r²SCAN gives tetragonal Au<sub>6</sub>Cu<sub>2</sub>TiZr<sub>3</sub> [#107] an atomic volume of 17.6 Å^3/atom.
GGA-PBEsol predicts that CaRh2Ge2 [P4/nmm] has an atomic volume of 17.5 Å^3/atom.
SCAN+rVV10 gives La2ZrTiSi2 [P-4m2] an atomic volume of 23.6 Å^3/atom.
r2SCAN+rVV10 gives zinc-blende aluminum nitride an atomic volume of 10.4 Å^3/atom. In the lab, AlN (P63mc) shows a volume of 10.43 Å³/atom (diffraction).
MACE-MPA-0 (machine-learned potential) predicts that NbPt2 [I4/mmm] has an atomic volume of 16.7 Å^3/atom. In experiments on NbPt2 (Immm), the volume is 15.60 Å³/atom (diffraction).
r²SCAN gives trigonal SrBa<sub>3</sub>Si<sub>8</sub> [#164] an atomic volume of 25.1 Å^3/atom.
PET-OMat-S (machine-learned potential) predicts that Ti4AlGeN2 [P-6m2] has an atomic volume of 13.1 Å^3/atom.
GGA-PBEsol predicts that tetragonal Zn<sub>3</sub>BeS<sub>4</sub> [#121] has an atomic volume of 17.8 Å^3/atom.
PET-OMat-S (machine-learned potential) predicts that orthorhombic Co<sub>3</sub>FeB<sub>4</sub> [#36] has an atomic volume of 7.8 Å^3/atom.
GGA-PBEsol gives Ag8Ge [C2/m] an atomic volume of 16.7 Å^3/atom.
HSE predicts that orthorhombic lithium zirconate (Li<sub>2</sub>ZrO<sub>3</sub>) [#65] has an atomic volume of 10.7 Å^3/atom.
r²SCAN predicts that cubic Zr<sub>3</sub>ScN<sub>4</sub> [#221] has an atomic volume of 11.9 Å^3/atom.
EAM (force field) predicts that monoclinic AuCu<sub>2</sub>Ni<sub>8</sub> [#12] has an atomic volume of 11.6 Å^3/atom.
r²SCAN predicts that PdNiAgIn2 [P3m1] has an atomic volume of 18.1 Å^3/atom.
r²SCAN predicts that tetragonal Cu<sub>7</sub>Ag [#123] has an atomic volume of 12.2 Å^3/atom.
PET-OMat-S (machine-learned potential) gives triclinic SnInSe<sub>3</sub> [#2] an atomic volume of 30.1 Å^3/atom.